ordered Sc0.5Ga0.5N [R-3m], -2% uniaxial strain along [0001]
functional: WC
energy difference ΔE with respect to the unstrained lattice: 4.997 meV atom⁻¹
applied uniaxial stress (σ > 0 for tension): -7.629 GPa

BaGaAlSe4 (barium gallium aluminum selenide) [P4/nbm]
functional: LDA
remark: doubtful
hole effective mass mh* harmonically averaged over directions: 0.577 m_e

Y-Au-Ga compound Y2Au2Ga [Cmmm]
functional: r²SCAN
DOS near EF (about ±0.2 eV): 0.515 states/eV per atom

alpha-F2HK [I4/mcm]
functional: HISS
computed band gap Eg: 10.54 eV

MnS2 (manganese sulfide) [R-3m], +3.6% biaxial strain in the (0001) plane, other dimensions held
functional: rVV10
total magnetic moment per atom: 1.00 μB per atom

CaCuSi2 [P63/mmc]
functional: SOGGA
volume: 17.7 A^3/atom

NiCuSb2 (nickel copper antimonide) [P-3m1], +2% biaxial strain in the (11-20) plane
functional: SCAN+rVV10
volume: 18.2 A^3/atom
experiment: unstrained NiCuSb2 (P-3m1): volume = 18.26 Å³/atom (diffraction)

MgLuNi2P2 (magnesium lutetium nickel phosphide) [P-3m1]
functional: optB88-vdW
remark: doubtful: it includes the strain energy of another functional's geometry
E_f: -0.88 eV/atom

HfS2Se2Zr [Cm]
functional: HSE06+D3
shortest S–neighbor distance in the first coordination shell: 2.526 Å
largest S–ligand distance in the first coordination shell: 2.555 Å

Sr-Ba-La-Zn compound Sr8BaLaZn2 [I4/mmm]
functional: HSE
volume: 47.0 A^3/atom

YNiB2 [Amm2]
functional: r²SCAN
DOS near EF (about ±0.4 eV): 0.504 states/eV per atom
modulus of rigidity (Hill average): 62.58 GPa
VRH-averaged elastic modulus E: 162.6 GPa
highest zone-center phonon frequency of the computed cell: 1028 cm^-1
νH: 0.299
longitudinal acoustic velocity (polycrystalline average): 6.508 km s⁻¹

Sr2AgCuO4 [C2/m]
functional: GGA-PBEsol
volume: 14.3 A^3/atom

Au2Br3Cl [Pm]
functional: rev-vdW-DF2
E_f: -0.28 eV/atom

HI2K [I4/mcm]
functional: HSE
remark: without LO-TO splitting
highest optical phonon frequency at Γ: 686 cm^-1

IrWO5 [Amm2]
functional: LDA
min. optical phonon freq. at Γ (imag. as negative): 80.27 cm^-1

PbCd2Se2S [Cm]
functional: rev-vdW-DF2
E_f: -0.51 eV/atom

HfNb2Mo3N6 (hafnium niobium molybdenum nitride) [P312]
functional: r²SCAN
DOS near EF (about ±0.4 eV): 0.365 states/eV per atom

Zr-Ti-Ru compound ZrTi2Ru3 [P4/mmm]
functional: r²SCAN
bulk resistivity at room temperature: 7.0 μΩ-cm

Zr2ZnGa [P4/mmm]
functional: optPBE-vdW
DOS near EF (about ±0.2 eV): 0.802 states/eV per atom
Fermi-surface average of vF: 3.349 10⁵ m/s

Nb4Ru2Mo3 [P-3m1]
functional: MACE-MPA-0 (machine-learned potential)
modulus of rigidity (Hill average): 94.83 GPa
VRH-averaged elastic modulus E: 254.3 GPa
elastic stiffness constant C11: 389.1 GPa
elastic stiffness constant C12: 205.9 GPa
elastic stiffness constant C13: 210.0 GPa
elastic stiffness constant C33: 369.2 GPa

Hf-Ta-W-Mo compound HfTaW2Mo4 [P4/mmm]
functional: r²SCAN
E_f: -0.09 eV/atom

SnSi2Ge2 [Cm]
functional: HSE
volume: 23.8 A^3/atom

Pt-Cu-Au compound Pt2CuAu [I4/mmm]
functional: PET-OMAD-S (machine-learned potential)
K0: 216 GPa

ZrCu2Ge (zirconium copper germanide) [P6_3/mmc]
functional: GGA-PBEsol
remark: without LO-TO splitting
highest optical phonon frequency at Γ: 234 cm^-1

Al3N2P [P3m1]
functional: GGA-PBEsol
E_f: -0.89 eV/atom

LiTiRuAs (lithium titanium ruthenium arsenide) [F-43m]
functional: GGA-PBEsol
E_f: -0.62 eV/atom

TiNiSi (titanium nickel silicide) [P6_3mc]
functional: PET-OMat-S (machine-learned potential)
volume: 13.5 A^3/atom
experiment: TiNiSi (Pnma): volume = 13.19 Å³/atom (diffraction)

α-As2Te3, +1% biaxial strain in the (001) plane
functional: HSE06+D3
computed band gap Eg: 0.72 eV
experiment: unstrained As2Te3 (monoclinic, C2/m): band gap = 1.0 eV (0 K)

CrFeCoSi (chromium iron cobalt silicide) [F-43m]
functional: vdW-DF-cx
total magnetic moment per atom: 0.75 μB per atom
experiment: CrFeCoSi (alloy, Fm-3m): saturation moment per atom = 0.705 μB (saturation magnetization)

GdAgO [P4/nmm]
functional: HSE
DOS near EF (about ±0.2 eV): 0.098 states/eV per atom
spin polarization near the Fermi level: 21.00 %
maximum spin magnetic moment on a single atom: 6.864 μ_B

CaBi2O6 (calcium bismuth oxide) [P-31m]
functional: MGGAC
computed minimum vertical band gap: 2.458 eV

Zr8CoNi3 [P422]
functional: PET-OMat-S (machine-learned potential)
E_f: -0.31 eV/atom